DFT results

Task: estimate the Stillinger-Weber (force field) result for HgSeTe₂Zn₂ [Imm2] (+1% uniaxial strain along [010], other dimensions held) (remark: without LO-TO splitting).
Answer: top zone-centre optical mode 299 cm⁻¹

Q: What does HSE06 give for Sc3Ge [Pm-3m]?
A: The calculated energy gap is 0.00 eV.

Q: What does r²SCAN+SOC give for Mg₂MoPt₃ [P4/mmm]?
A: The ΔH_f is -0.65 eV per atom.

Task: estimate the PBEsol result for ScY2LuO6 [P3m1].
Answer: bulk modulus 156 GPa

Task: estimate the HSE06 result for Cl₄CsLi₂Rb [Amm2].
Answer: calculated energy gap 6.52 eV

Task: estimate the PBEsol result for LaLiMgPd₂ [I4̄m2] (-0.8% uniaxial strain along [100]).
Answer: atomic volume 19.8 Å3/atom

Task: estimate the HSE06+D3(BJ) result for TiSn3S6Te2 [P3m1] (-1.5% uniaxial strain along [11-20]).
Answer: near-Fermi-level density of states (DOS, window half-width ≈ 0.4 eV) 0.155 states/eV per atom, elastic strain energy 1.564 meV/atom and axial stress under uniaxial loading (tensile positive) -1.665 GPa

Task: estimate the HSE06 result for Mo2O2IBr3 [P1] (remark: doubtful).
Answer: near-Fermi-level density of states (DOS, window half-width ≈ 0.2 eV) 0.192 states/eV per atom and maximum site-projected spin moment 0.888 Bohr magnetons

Q: What does r2SCAN give for TiNi6P4 [P-6m2]?
A: The calculated energy gap is 0.00 eV.

Q: What does TASK give for InN₄Sc₂Y [Cmmm] (+0.5% biaxial strain in the (001) plane)?
A: The calculated energy gap is 1.54 eV.

Task: estimate the r²SCAN+rVV10 result for O₉Sc₄Sr₃ [R3̄].
Answer: atomic volume 13.6 Å3/atom

Task: estimate the CAM-B3LYP result for Hf₂S₃Se [Pm] (-0.75% biaxial strain in the (100) plane).
Answer: calculated energy gap 4.05 eV

Task: estimate the MACE-MPA-0 (machine-learned potential) result for CdPb₂Se₄Sn [R3m].
Answer: ΔH_f -0.51 eV per atom

Task: estimate the TASK result for Cu₂MgSSeSiTe₂ [Cm] (remark: doubtful).
Answer: hole eff. mass (directional harmonic avg.) 0.593 m₀

Q: What does r²SCAN+D3(BJ)-ATM give for BeMg₃S₃Se [R3m]?
A: The hole eff. mass (directional harmonic avg.) is 0.656 m₀.

Q: What does r2SCAN give for CuAuAgIn [I-4m2] (on the lattice of PdAuAgIn)?
A: The lowest zone-centre optic mode frequency (negative when imaginary) is 80.24 cm⁻¹.

Task: estimate the r²SCAN+D3(BJ) result for As3PTe6 [Cm].
Answer: electron effective mass 0.23 m₀

Task: estimate the PBEsol result for Ag₂KRbSe₂ [P4mm].
Answer: c33 36.75 GPa, c44 10.80 GPa, Voigt-Reuss-Hill Poisson ratio ν_VRH 0.291, longitudinal sound speed in the polycrystalline material 2.924 km/s, transverse elastic wave velocity in the polycrystal 1.588 km/s and Θ_D (elastic) 177.5 K

Task: estimate the rev-vdW-DF2 result for wurtzite beryllium sulfide [P6₃mc].
Answer: ΔH_f -1.23 eV per atom
In the lab, BeS (F-43m) shows a formation enthalpy of -233 kJ/mol (298 K, thermochemical tables).

Q: What does PBEsol give for IrKSe₂ [R3̄m]?
A: The hole eff. mass (directional harmonic avg.) is 0.798 m₀, the arithmetic mean of the Voigt and Reuss shear moduli is 34.34 GPa, the isotropic Young's modulus in the Voigt–Reuss–Hill (VRH) scheme is 86.93 GPa, the c11 is 151.3 GPa and the c12 is 45.25 GPa.

Task: estimate the PET-MAD-S 1.6+D3(BJ) (machine-learned potential) result for Au₂In₂SSe₃ [Pm].
Answer: atomic volume 26.2 Å3/atom

Q: What does HSE06 give for CaFe2Si2 [Fmmm] (remark: doubtful)?
A: The atomic volume is 16.8 Å3/atom.

Q: What does PBEsol give for Cs₂O₄PTl [Imm2]?
A: The electron effective mass is 0.88 m₀.

Task: estimate the r²SCANh result for RbAg2RhF6 [R-3].
Answer: calculated direct band gap 3.428 eV